Calculated properties

| Compound | Space group | System | Functional | Remark | Result | measured |
|---|---|---|---|---|---|---|
| bare Ru(0001) | - | reaction Ru(chd)(CO)3 → Ru(chd)(CO)2* + CO* (Ru(chd)(CO)3 = tricarbonyl(1,3-cyclohexadiene)ruthenium) at a full inhibitor layer of (dimethylamino)trimethylsilane (bound by SiMe3(NMe2) → SiC5H14N* + ½ H2; 1.9 per nm²), 1.57 nm² cell | r2SCAN+rVV10 | not checked against measurements; the inhibitors move aside, over an unknown barrier; the top may be a constrained point on the way into the layer | transition-state energy relative to the separated reactants -0.50 eV; shift of the transition-state energy by the inhibitor, inhibited less uninhibited surface, each at its best site 3.56 eV | - |
| monoclinic zirconium(IV) oxide | P2_1/c, #14 | hydrogen in an interstitial position (H_i), charge +1 | r2SCAN | such values missed their lab check | O 1s binding energy shift relative to defect-free bulk in the initial-state approximation (single atom 1.0 Å from the defect centre) 1.63 eV; O 1s binding energy shift relative to defect-free bulk in the initial-state approximation (single atom 1.9 Å from the defect centre) 0.27 eV; O 1s binding energy shift relative to defect-free bulk in the initial-state approximation (single atom 2.3 Å from the defect centre) 0.21 eV; O 1s binding energy shift relative to defect-free bulk in the initial-state approximation (single atom 2.5 Å from the defect centre) 0.17 eV; O 1s binding energy shift relative to defect-free bulk in the initial-state approximation (single atom 2.7 Å from the defect centre) 0.14 eV; O 1s core-electron binding energy shift ΔCEBE referenced to defect-free bulk (initial-state model, mean of 2 atoms at a distance of 2.8 Å from the defect centre) 0.19 eV | - |
| unsupported MgO(110) film (NaCl structure, Fm-3m, 9 cation layers) | - | bare | r2SCAN+rVV10 | not checked against measurements | d_1,2 (cation layers numbered from the surface, mean of both surfaces) 1.284 angstrom; d_2,3 (cation layers numbered from the surface, mean of both surfaces) 1.575 angstrom; d_3,4 (cation layers numbered from the surface, mean of both surfaces) 1.448 angstrom; d_4,5 (cation layers numbered from the surface, mean of both surfaces) 1.490 angstrom | - |
| rutile SnO2 | P42/mnm | Ni on Sn's site | r2SCAN | - | closest nickel–oxygen distance, charge state -2 2.05 angstrom; Ni off-site displacement, q = -2 0.00 angstrom | - |
| amorphous InGaZnO4 | - | Zn atom (bonded to 4 O; 3.39 Å from the defect) at interstitial H (charge +1; as a hydroxyl; nearest metals Ga at 2.4 Å, Zn at 2.6 Å, Ga at 2.6 Å, Ga at 3.1 Å and Zn at 3.1 Å) | r2SCAN | such values missed their lab check; a learned potential made the glass; the sign means little, as η is near 1 | electric quadrupole interaction constant C_Q(⁶⁷Zn) 35.0 MHz; quadrupolar asymmetry 0.98 | - |
| one Mo atom on unsupported 1H-MoS2 monolayer at 2% biaxial tensile strain with a closest pair of S vacancies split between the two faces | - | - | RPBE on r2SCAN+rVV10 geometries | not checked against measurements; leaving the opening costs more | penetration barrier through the sheet from the landing site 2.08 eV | - |
| amorphous In-Zn-O with In:Zn = 1:3 | - | O atom (bonded to 2 In and 2 Zn at 1.93 to 2.16 Å), defect-free, quenched sample 2 | HSE06 on r2SCAN geometries | such values missed their lab check; a learned potential made the glass | ¹⁷O NMR quadrupolar coupling parameter C_Q -1.53 MHz | - |
| 2H-tungsten(IV) selenide | - | palladium in an interstitial position (Pd_i) | DD-RSH-CAM | this charge state isn't settled | closest palladium–selenium distance, charge state +1 2.33 angstrom | - |
| ZnCl2 adsorbed on hydroxylated wurtzite ZnO(10-10), with 3.0 terminal OH, 3.0 bridging OH and 3.0 H2O per nm² | - | coverage 0.75 per nm², intact | r2SCAN+rVV10 | a bond of the surface opens | sum of the net atomic Bader charges over the adsorbate -0.11 e; ΔE_vac on adsorption 0.75 eV | - |
| the gas-phase dissociative electron attachment e⁻ + FeI(CO)2 → Fe(CO)2⁻ + I | - | - | r2SCAN-D4//ωB97X-D3(BJ) | not checked against measurements; a ground state's spin is unsure | thermodynamic energy threshold E_thr at 0 K 1.96 eV | - |
| initially bare GaN(10-10), after adsorbing 3.0 HF per nm² | - | 0.99 nm² cell | r2SCAN+rVV10 | - | number of broken back bonds per cell 0.0 | - |
| monoclinic P21/c Hf0.5Zr0.5O2 doped with 6.25% Ce on the cation sites | - | clamped to the polar phase's (001) plane at -2% biaxial strain, in its own lowest orientation, one quasi-random Hf15Zr15Ce2O64 cell | PBEsol | not checked against measurements | shortest pseudocubic lattice parameter 4.960 angstrom; length of the middle pseudocubic axis 5.155 angstrom; longest pseudocubic axis 5.388 angstrom | - |
| clean W(110) | - | reaction MoO2Cl2 → MoO2Cl* + Cl* at a full inhibitor layer of butanal (bound by butanal → C4H7O* + ½ H2; 4.0 per nm²), 1.48 nm² cell, gas at 10 Pa | transition-state theory on rev-vdW-DF2//r2SCAN+rVV10 | not checked against measurements; the product can fall back, so it assumes a further step that takes 1 s; with estimated vibrations | log10(r_net / s⁻¹) per site at 250 °C, competing reactions neglected -6.1; log10(r_net / s⁻¹) per site at 400 °C, competing reactions neglected -7.9; log10(r_net / s⁻¹) per site at 550 °C, competing reactions neglected -9.0 | - |
| the reaction hfac* + HCOOH* → Hhfac* + HCOO* on Ir(111) | - | Hhfac: hexafluoroacetylacetone (enol), hfac: hexafluoroacetylacetonate | optB88-vdW//rev-vdW-DF2 | not checked against measurements | energy change of the surface reaction, each species adsorbed on its own -0.65 eV | - |
| Rh5Si3 | Pbam, #55 | axes c < a < b | r2SCAN | - | cell parameter a 5.346 angstrom; lattice constant b 10.221 angstrom; cell length c 3.869 angstrom | a = 5.32, b = 10.13, c = 3.9 Å (X-ray diffraction, on the paper's own axes) |
| Pb2ZrTiO6 | R3m | Mo on Ti's site | HSE06 | a charge may not be stable; the carriers may be the host's own; a further charge may be stable | lowest stable charge state -2 e | - |
| ZrO2 (polar orthorhombic Pca2₁) doped with Sb on 12.5% of the cation sublattice and charge-balanced by vacancies on 3.12% of O sites | - | stress-free, one quasi-random Zr28Sb4O62 cell, uniform polarization reversal with the polar and spacer layers swapping roles | r2SCAN+rVV10 | - | mean anion displacement between the two polarization states, relative to the cations 0.464 angstrom; path-averaged Z* per anion -1.88 e | - |
| amorphous Si3N4 with 4.3 NH2 and 4.3 NH per nm² | - | bis(ethylcyclopentadienyl)ruthenium adsorbed on a full inhibitor layer of trichloro(propyl)silane (bound by Si(nPr)Cl3 + H* → SiC3H7Cl2* + HCl; 2.6 per nm²), 1.16 nm² cell, gas at 10 Pa | transition-state theory on optB88-vdW//r2SCAN+rVV10 | not checked against measurements; one patch of a glass that a learned potential made; the slab has a lower form; with estimated vibrations | common logarithm of the fraction of sites occupied by the intact molecule at equilibrium at 250 °C, disregarding reactions -3.8 | - |
| SiH4 on free-standing monolayer MoS2 with 1/16 of the top-layer S atoms removed | - | coverage 0.72 per nm², intact | HSE06-D3//r2SCAN+rVV10 | not checked against measurements | E_slab+ads − E_slab − E_ads,free -0.30 eV | - |
| clean Mo(110) | - | MoCl5 adsorbed on a full inhibitor layer of butanethiol (bound by BuSH → C4H9S* + ½ H2; 5.9 per nm²), less one molecule per cell,, 1.54 nm² cell | optB88-vdW//r2SCAN+rVV10 | not checked against measurements; it binds more strongly between the inhibitors; the adsorbed precursor is ionized, so this holds only at about one per cell | molecular ΔE_ads (negative for binding) -1.92 eV | - |
| F-terminated rutile TiO2(110) with terminal and bridging fluorine densities of 5.2 and 5.2 nm⁻², respectively | - | etch step *TiF + *O + HF(g) + HF(g) → *TiF-F + *O-H + HF(g) (HF splitting its H-F bond over TiF and O, with a second HF as the proton's relay), 1.15 nm² cell | transition-state theory on r2SCAN+rVV10 | not checked against measurements; sensitive to the slab's thickness; the products lie above the transition state; the surface is metastable, as it has a lower form | log10 of the unimolecular rate constant in s⁻¹ at 25 °C, adsorbed state to transition state -8.4; log10 of the unimolecular rate constant in s⁻¹ at 250 °C, adsorbed state to transition state -0.3; log10 of the unimolecular rate constant in s⁻¹ at 600 °C, adsorbed state to transition state 3.9 | - |
| amorphous In-Ga-Zn-O (In:Ga:Zn = 4:1:1) | - | O atom (bonded to 4 In; 2.76 Å from the defect) at an O vacancy (charge 0; the missing O was bonded to 3 In and 1 Zn; nearest metals In at 1.9 Å, In at 2.0 Å, In at 2.4 Å, Zn at 2.7 Å and Ga at 3.6 Å) | r2SCAN | such values missed their lab check; a learned potential made the glass; it may ionize in a larger cell | ¹⁷O NMR quadrupolar coupling parameter C_Q -2.63 MHz; quadrupolar asymmetry 0.43 | - |
| diamond cubic elemental silicon | - | palladium on a lattice site (Pd_Si), charge -1, spin 1/2, about C1 symmetry, nucleus: Si with 4 Si at 2.35 to 2.36 Å, 6.0 Å from the atom with the most spin | DD-PBE0 on HSE06 geometries | not the lowest state that a search found; the ground state is unsure | integrated spin magnetization in the atom's Voronoi volume 0.032 electrons | - |
| a-In-Ga-O (In:Ga = 1:1) containing an H_i defect | - | mean over sites | HISS | a learned potential made the glass; not checked against measurements; only 9 of 32 sites gave a value; in r2SCAN it would probably ionise first at some sites; a larger cell would probably lower r2SCAN's barrier at some sites | minimum one-step migration barrier of H from a metal cation to a lattice oxygen, giving OH, in the -1 charge state 1.36 eV | - |
| the gas-phase reaction MoOBr3 → MoBr3 + O | - | - | CCSD(T)//PBE0-D3(BJ) | not checked against measurements | molar enthalpy of reaction at 298 K 592.0 kJ mol⁻¹ | - |
| amorphous In-Ga-Zn-O (In:Ga:Zn = 3:1:2) | - | Ga atom (bonded to 4 O at 1.85 to 1.88 Å), defect-free, quenched sample 1 | LAK on r2SCAN geometries | such values missed their lab check; a learned potential made the glass | ⁷¹Ga quadrupole coupling C_Q (eQV_zz/h) 13.9 MHz | - |
| Al3Ta(110) slab with one Ni atom substituted at the Ta site 4.0 Å below its Al-terminated surface | - | - | BEEF-vdW on rescaled rev-vdW-DF2 geometries | the same calculation in rev-vdW-DF2 missed its lab check on pure metals | energy of substituting an atom from ferromagnetic solid nickel for tantalum, with the removed atom going to solid tantalum 0.80 eV | - |
| boron nitride | F-43m, #216 | tantalum-on-boron substitution (Ta_B), charge +2, no free-carrier scattering, 1e20 defects/cm³, 300 K, relaxation-time approximation | HSE06 (partly with r2SCAN force constants) + T-matrix and Boltzmann transport | the same calculation in r2SCAN missed its lab check on dopants that give free carriers; the defect's scattering is probably a little low; from a small supercell, whose images affect the defect strongly | phonon frequency at 50% thermal conductivity accumulation 13 THz; MFP below which phonons contribute 50% of the lattice thermal conductivity 67 nm | - |
| surface-bound Al(N(CH3)2)Cl2 on NiAl (110), Al/Ni-terminated | - | - | r2SCAN+rVV10//rev-vdW-DF2 | the same calculation in rev-vdW-DF2 missed its lab check | chemisorption or physisorption energy (negative if bound) -2.35 eV; E_form (ref. Al(s), CH4(g), NH3(g), HCl(g), H2(g)) -2.73 eV | - |
| the gas-phase ion-pair formation e⁻ + RuS2 → RuS⁺ + S⁻ + e⁻ | - | - | r2SCAN-D4//ωB97X-D3(BJ) | not checked against measurements; a ground state's spin is unsure | thermodynamic energy threshold E_thr at 0 K 10.23 eV | - |
| clean Cu(111) | - | C atom (bonded to H and 2 C) of intact adsorbed acetylacetone (enol), coverage 1.14 per nm² | RPBE ΔSCF on r2SCAN+rVV10 geometries | its lab check passed, but had no case like this | C 1s core-level binding energy (CLBE, Fermi-level reference, aligned to one measured peak) 284.31 eV | - |
| OH-terminated disordered RuO2 layer on Ru(0001) at 3.8 OH/nm², modelling native ruthenium oxide | - | reaction [C2H3O2]* + Ru(tmm)(CO)3 → [C2H3O2]Ru(tmm)(CO)2* + CO (Ru(tmm)(CO)3 = tricarbonyl(trimethylenemethane)ruthenium) at a full inhibitor layer of acetic acid (bound by AcOH + OH* → C2H3O2* + H2O; 3.8 per nm²), 1.57 nm² cell | rev-vdW-DF2//r2SCAN+rVV10 | not checked against measurements; its electronic state is in doubt; one patch of a glass that a learned potential made | ΔEr for forming the adsorbed products from the non-interacting reactants -0.23 eV; overall energy change of reaction from isolated reactants to isolated products 0.95 eV | - |